DFT results

A sheet of PbP was studied in PBEsol+D3(BJ), where its computed smallest valence-to-conduction band gap at the same k-point equals 0.593 eV.

Within HSE06@PBE, monoclinic ordered MoS0.25Se0.25Te1.5 (Pm, No. 6) (under uniaxial strain of -1.5% in the [010] direction) is found to have a computed smallest valence-to-conduction band gap at the same k-point of 1.243 eV.

beta-GaN (external pressure of 3 GPa) was studied in r2SCAN, where its computed smallest valence-to-conduction band gap at the same k-point equals 2.222 eV. When GaN (zincblende, F-43m) at ambient pressure is measured, the band gap is 3.23 eV (298 K).

cubic TiSrO3 (Pm-3m, No. 221) (using the BaTiO3 cell parameters) was studied in GW (G0W0@LDA), where its computed smallest valence-to-conduction band gap at the same k-point equals 3.541 eV. When unstrained TiSrO3 (perovskite, Pm-3m) is measured, the smallest direct gap is 3.75 eV (ellipsometry).

rhombohedral Sc2O3 (R3m, No. 160) was studied in PBEsol, where its computed smallest valence-to-conduction band gap at the same k-point equals 3.562 eV. When Sc2O3 (cubic, Ia-3) is measured, the band gap is 6.0 eV.

Within r2SCAN, hexagonal NaK5Te3 (P-62m, No. 189) is found to have a computed smallest valence-to-conduction band gap at the same k-point of 1.550 eV.

Within PBEsol0, tetragonal ordered AlAs0.5Sb0.5 (P-4m2, No. 115) (+3% biaxial (001) strain at constant perpendicular cell length) is found to have a computed smallest valence-to-conduction band gap at the same k-point of 1.872 eV.

Within rev-vdW-DF2, GeBi2S2Te2 (R3m) is found to have a computed smallest valence-to-conduction band gap at the same k-point of 0.198 eV.